Crystal	Space group	System	Method	Result	measured
ZrSn3O8	P2/m, No. 10	-	r²SCAN	shear modulus 98 GPa; Young's modulus E 254 GPa	-
AlSbSiB3N3Te	P3, No. 143	-	r2SCAN+rVV10	E_f -0.87 eV/atom	-
KTlIn2TeSe3	C2, No. 5	temperature: 300	r2SCAN+rVV10	κ_ph ∥ c (300 K, BTE, r2SCAN) 0.49 W/m·K	-
EuTa2WSe3S3	P-62m	temperature: 300	Boltzmann equation in PET-OMat, on a structure that the potential relaxed and DFT didn't	coherence fraction κ_C/κ_L at room temperature (MLIP, BTE) 1.26 %; fractional four-phonon scattering rate Γ_4/Γ_tot of heat-carrying phonons at room temperature from the Boltzmann transport equation (BTE) using an ML interatomic potential 5.2 %; MLIP-BTE mean free path Λ_50 at 50% thermal conductivity accumulation at room temperature 41.6 nm; phonon thermal conductivity along a at room temperature from the BTE with MLIP force constants 7.63 W/m·K; κ_ph,b (300 K, MLIP + BTE) 7.63 W/m·K; c-axis κ_lat at room temperature from Boltzmann transport with a machine-learned force field 1.92 W/m·K	-
V2O5	C2/m	-	r2SCAN+rVV10	mean atomic volume 12.3 A^3/atom	volume = 12.42 Å³/atom (diffraction)
Cu3TaTe4	P-43m	-	r2SCAN+rVV10	calculated density 7.13 g cm⁻³; E_hull (compound itself excluded from the hull) -70 meV per atom; cohesion energy 4.14 eV/atom	-
CaCdSi	F-43m	(111) surface	r2SCAN+rVV10	γ_surf 0.73 J m⁻²	-
Be5Al3B4	P-43m, No. 215	spin-orbit: if heavy	r²SCAN	logarithmically averaged phonon energy ħω_log 53.4 meV; λ⟨ω²⟩ (r2SCAN, with any SOC correction) 919 meV²	-